crystal	space group	case	method	remark	result	measured
VMgO2	C2/m, No. 12	-1% strain applied along the [100] axis	DFT-r2SCAN	-	mean atomic volume 9.5 A^3/atom	-
Zn2CsRbP2	P-3m1, No. 164	-	DFT-HSE06	-	formation energy from the elements -0.47 eV atom⁻¹	-
Cd2PbBeS4	I-42m, No. 121	-	DFT-HSE06	-	mean atomic volume 23.7 A^3/atom	-
PtTiGe	P-62m, No. 189	-	DFT-HSE06	doubtful: it includes the strain energy of another functional's geometry	formation energy from the elements -0.88 eV atom⁻¹	-
Zr6Si2P	P-62m, No. 189	at the lattice parameters of Zr6Al2P	r²SCAN+D3(BJ)	-	near-Fermi-level density of states (DOS, window half-width ≈ 0.2 eV) 0.352 states/eV per atom	-
Al2CuW	P4/mmm, No. 123	-	PET-OMAD-S (machine-learned potential)	-	polycrystalline shear modulus in the Voigt-Reuss-Hill approximation 79.02 GPa; modulus of elasticity (Hill average) 203.0 GPa; elastic constant C11 217.4 GPa; elastic constant C12 119.2 GPa; elastic constant C13 128.3 GPa; elastic constant C33 229.8 GPa	-
BaTeF6	C2/m, No. 12	at the lattice parameters of SrTeF6	DFT (LDA)	doubtful: a control may not isolate what it is meant to, or may not be quite as described	calculated direct gap E_g,dir 4.108 eV	-
NiCa4	Pm-3m, No. 221	-	DFT (LDA)	-	near-Fermi-level density of states (DOS, window half-width ≈ 0.2 eV) 0.683 states/eV per atom	-
Sn3Ge5	P-43m	-	SOGGA	-	mean atomic volume 26.7 A^3/atom	-
Sr2LiNa3O4	Cm, No. 8	+2% (100) biaxial strain	HSE06+BSE	-	refractive index at 589 nm including excitonic effects 1.964	-
ZnCoRuTa	F-43m, No. 216	-	DFT-PBEsol	-	formation energy from the elements -0.30 eV atom⁻¹	-
MoYN3	Ama2, No. 40	-1.5% (010) biaxial strain	DFT-r2SCAN	-	E_strain 5.166 meV per atom; direction-averaged in-plane stress σ_ip (positive for tension) -3.775 GPa	-
PtTe	R-3m	+1.6% biaxial strain in the (0001) plane	LDA (VWN)	-	near-Fermi-level density of states (DOS, window half-width ≈ 0.2 eV) 0.480 states/eV per atom; Fermi-surface average of v_F 7.795 10⁵ m/s	-
Pt2HfSe3Te3	P3m1, No. 156	-	HSE06+D3(BJ)	-	calculated VBM–CBM gap 0.00 eV	-
EuGe2-type barium silicide	-	-	TPSS	-	mean atomic volume 25.1 A^3/atom	volume 25.20 Å³/atom (diffraction)
BiIn2AgS2	I-4m2, No. 119	-	MACE-MPA-0 (machine-learned potential)	-	elastic constant C44 20.70 GPa; ν_VRH 0.381; polycrystalline longitudinal sound velocity 3.297 km s⁻¹; polycrystalline transverse sound velocity 1.448 km s⁻¹; Debye temperature from elastic constants 157.3 K	-